First-principles data

FeSn1.5Zr0.5 [I4/mcm], random alloy by r2SCAN → mean atomic volume 19.1 Å3/atom
CuS$_{2}$Sc [#156] by r2SCAN → mean atomic volume 18.1 Å3/atom [experiment: volume 18.40 Å³/atom (diffraction)]
Cd$_{0.75}$Sn$_{0.25}$Se [#186], randomly mixed alloy by r2SCAN+rVV10 (remark: The cell didn't keep the structure that is given, since its atoms moved up to 1.1 Å from their sites, so its values are those of a distorted form) → mean atomic volume 28.8 Å3/atom
Ge$_{2}$I$_{2}$Se [#166] by r2SCAN+rVV10 → mean atomic volume 29.6 Å3/atom
MgVCrO4 [I41/a], random alloy by r2SCAN+U → mean atomic volume 10.5 Å3/atom
NaTaOCl4 [C2] by r2SCAN+rVV10 → mean atomic volume 22.2 Å3/atom
AuBr$_{5}$Rb [#15] by r2SCAN+rVV10 → mean atomic volume 32.5 Å3/atom
GaTe0.5Se0.5 [P63/mmc], random alloy by r2SCAN+rVV10 → mean atomic volume 27.7 Å3/atom